Computed values

Task: estimate the r²SCAN result for Zn incorporated on the Ga sublattice (ZnGa) (site 2 of 2) in In3Ga2AlP6 (Cm, no. 8) (1 of 6 replaced) (remark: doubtful).
Answer: computed largest energy gap near the Fermi level 1.515 eV

Q: What does PBE0@PBE give for a neutral Zr antisite on the Zn site (ZrZn) in ZnZrO3 (zinc zirconate) (R3c, no. 161) (periodic cell with 40 atoms)?
A: The computed largest energy gap near the Fermi level is 5.239 eV and the computed HOMO-LUMO energy gap ΔE_HL is 1.224 eV.

As measured, undoped SrTiO3 (perovskite, I4/mcm) has a band gap of 3.22 eV (single crystal, 8 K, photoluminescence).
Task: estimate the DFT-LDA result for N incorporated on the O sublattice (NO) (6-fold site) in tetragonal STO (16.7% N doping).
Answer: computed largest energy gap near the Fermi level 0.914 eV and computed HOMO-LUMO energy gap ΔE_HL 0.000 eV

Q: What does GGA-PBE give for Hf3SSe5 (P3m1, no. 156)?
A: The computed largest energy gap near the Fermi level is 0.428 eV and the computed HOMO-LUMO energy gap ΔE_HL is 0.428 eV.

Experiment gives Si3N4 (amorphous) a band gap of 5.0 eV (298 K).
Task: estimate the GGA-PBEsol result for willemite-II Si3N4 (I-43d).
Answer: computed largest energy gap near the Fermi level 3.918 eV and computed HOMO-LUMO energy gap ΔE_HL 3.918 eV

Q: What does r²SCAN give for GaB2As3 (P3m1, no. 156) (remark: doubtful)?
A: The computed largest energy gap near the Fermi level is 0.440 eV and the computed HOMO-LUMO energy gap ΔE_HL is 0.440 eV.

Task: estimate the HSE06@PBE result for Al4PAs2Sb (Pmm2).
Answer: computed largest energy gap near the Fermi level 1.275 eV and computed HOMO-LUMO energy gap ΔE_HL 1.275 eV

Q: What does GGA-PBE give for a neutral vacant Cu site (VCu) in Cu3TeS3Cl (R3m, no. 160) (periodic cell with 32 atoms)?
A: The computed largest energy gap near the Fermi level is 0.761 eV and the computed HOMO-LUMO energy gap ΔE_HL is 0.000 eV.